When W₂Mo₂Se₃Te₅ [P3m1, trigonal] (-4.5% (0001) biaxial strain) is calculated with rev-vdW-DF2, the cell volume per atom is 21.9 Å3/atom.
We ran rev-vdW-DF2 on zirconium trisulphide [P2₁/m, monoclinic] (-1.5% [001] uniaxial strain) and found that its cell volume per atom is 20.5 Å3/atom.
We ran PBEsol on PtPd₃Ni₄ [I4/mmm, tetragonal] and found that its cell volume per atom is 12.7 Å3/atom.
When UCo2Ge2 [I4/mmm] (+1.6% biaxial strain in the (001) plane) is calculated with r²SCAN (remark: doubtful), the cell volume per atom is 16.2 Å3/atom. As measured, unstrained UCo2Ge2 (I4/mmm) has a volume of 15.81 Å³/atom (diffraction).
When RuGa2 [Fddd] (+1% biaxial strain in the (001) plane) is calculated with PBEsol, the cell volume per atom is 14.1 Å3/atom.
We ran r2SCAN+D3(BJ)-ATM on TiNb₁₅ [Pm3̄m, cubic] (+1.6% (110) biaxial strain) and found that its cell volume per atom is 17.9 Å3/atom.
We ran r²SCAN on WAs [I4₁md, tetragonal] and found that its cell volume per atom is 16.3 Å3/atom.
When Sr₃CaAg₈ [C2, monoclinic] (external pressure of 0.5 GPa) is calculated with PET-OMat-S (machine-learned potential), the cell volume per atom is 25.4 Å3/atom.
When CuAuNiSn₂ [P3m1, trigonal] is calculated with PBEsol, the cell volume per atom is 17.3 Å3/atom.
When V3Ta5 [P4/mmm] (+2% biaxial strain in the (001) plane) is calculated with r²SCAN, the cell volume per atom is 16.6 Å3/atom.
When TaMoRuCo₄Rh [Amm2, orthorhombic] (-3% [100] uniaxial strain) is calculated with PBEsol, the cell volume per atom is 12.1 Å3/atom.
We ran Stillinger-Weber (force field) on Cd2Hg4Se3S3 [P1] and found that its cell volume per atom is 26.5 Å3/atom.
When MgY2S3 [P-3m1] is calculated with PBEsol, the cell volume per atom is 19.5 Å3/atom.
We ran MACE-MPA-0 (machine-learned potential) on PdPtNi₂Si₄ [P1, triclinic] (P1 site ordering, fraction of unlike pairs = 33%) and found that its cell volume per atom is 13.5 Å3/atom.
When Hg2CrAl3O8 [R-3m] is calculated with PET-OMat-S (machine-learned potential), the cell volume per atom is 11.5 Å3/atom.
When MgZnSe₂ [P6̄m2, hexagonal] (+2% [0001] uniaxial strain) is calculated with PBEsol, the cell volume per atom is 23.4 Å3/atom.